Computed values

With r2SCAN+rVV10, we obtain for CuBa$_{2}$TeO$_{6}$ (space group I4/mmm) a mean atomic volume of 13.4 Å³/atom. When CuBa2TeO6 (I4/m) is measured, the volume is 13.50 Å³/atom (diffraction). With r2SCAN+rVV10, we obtain for SiO$_{2}$ (space group P2$_{1}$/c) a magnetic moment per atom of 0.00 μB per atom. Calculations on Pb$_{3}$AgO$_{6}$ (space group C2/m) with DFT-r2SCAN yield a mean atomic volume of 19.5 Å³/atom. Calculations on tolovkite (IrSbS) (space group P2$_{1}$3) with r2SCAN, on the structure from r2SCAN, of the electrons alone, at long wavelengths yield an index of refraction computed with r²SCAN of 3.821 and a birefringence calculated with r²SCAN of 0.000. Calculations on GdPtIn2 (space group Cmcm) with DFT-r2SCAN yield a crystal density of 10.85 g cm⁻³, a formation energy with respect to competing phases of 0 meV atom⁻¹, a cohesive energy of 4.48 eV/atom and a density of states at the Fermi level of 0.40 per eV per atom. With DFT-PBE, we obtain for In$_{4}$PtCa (space group Cmcm) a crystal density of 7.88 g cm⁻³, a formation energy with respect to competing phases of -14 meV atom⁻¹, a cohesive energy of 3.26 eV/atom and a density of states at the Fermi level of 0.35 per eV per atom. With DFT-HSE06, we obtain for Bi2ThO4Se (space group P4/mmm) a calculated band-gap energy of 0.78 eV. Calculations on VMgO$_{2}$ (space group R$\bar{3}$m) with DFT-PBE yield a magnetic moment per atom of 0.00 μB per atom. With DFT-PBE, we obtain for FeOCl·2H2O (space group P21) a ΔE$_{f}$ of -1.04 eV/atom. Calculations on KAlSeS (space group Cc) with DFT-PBE yield a crystal density of 2.64 g cm⁻³, a formation energy with respect to competing phases of 14 meV atom⁻¹ and a cohesive energy of 3.69 eV/atom. Calculations on KNaO (space group P-1) with DFT-r2SCAN yield a magnetic moment per atom of 0.00 μB per atom. Calculations on Na$_{4}$Ba$_{2}$O$_{9}$P$_{2}$ (space group I4/mmm) with DFT-HSE06 yield a calculated direct band gap of 4.84 eV. Calculations on AlKO$_{2}$ (space group I$\bar{4}$2d) (start: r²SCAN) with G₀W₀@r2SCAN yield a lowest direct r2SCAN+G0W0 bandgap of 7.30 eV and a difference between the direct and fundamental band gaps (G0W0 from r2SCAN) of 0.00 eV. With DFT-HSE06, we obtain for CsVN2 (space group Fd-3m) a calculated band-gap energy of 1.28 eV. With r2SCAN+U, we obtain for FeGaIrO6 (space group Cmmm) a crystal density of 7.37 g cm⁻³, a formation energy with respect to competing phases of 36 meV atom⁻¹ and a density of states at the Fermi level of 0.30 per eV per atom. Calculations on GaRhEr (space group Pnma) with DFT-PBE yield a ΔE$_{f}$ of -0.90 eV/atom. With DFT-HSE06, we obtain for TaCuNa$_{2}$Se$_{4}$ (space group I222) a calculated direct band gap of 3.04 eV, a crystal density of 3.98 g cm⁻³ and a formation energy with respect to competing phases of 30 meV atom⁻¹. With DFT-r2SCAN, we obtain for Cs2KFeF6 (space group Fm-3m) a max. atomic moment of 4.03 μ_B, a μ$_{0M}$ of 0.32 T and an E(lowest non-FM order) − E(FM) of 0.0 meV per magnetic atom. With r2SCAN+rVV10, we obtain for orthorhombic RbTaS3 (space group Pnma) a ΔE$_{f}$ of -1.33 eV/atom. With DFT-r2SCAN, we obtain for monoclinic AgMnF5 (space group C2/c) a mean atomic volume of 14.6 Å³/atom. With DFT-r2SCAN, we obtain for FePtGe2 (space group Pmn21) a mean atomic volume of 15.4 Å³/atom. With DFT-r2SCAN, we obtain for a (110)-oriented surface of ZnZr$_{3}$ (space group Pm$\bar{3}$m) an E$_{surf}$ of 1.83 J m⁻². With DFT-r2SCAN, we obtain for EuLaO$_{2}$I$_{2}$ (space group P4mm) (remark: the magnetic order is undecided) a max. atomic moment of 6.07 μ_B, a μ$_{0M}$ of 0.44 T, an abs((N_↑ − N_↓)/(N_↑ + N_↓)) at E$_{F}$ of 88 % and an E(lowest non-FM order) − E(FM) of 1 meV per magnetic atom. Calculations on BeCoO2 (space group P41212) with r2SCAN+U yield a max. atomic moment of 2.47 μ_B, a μ$_{0M}$ of 0.00 T and an E(lowest non-FM order) − E(FM) of -20 meV per magnetic atom.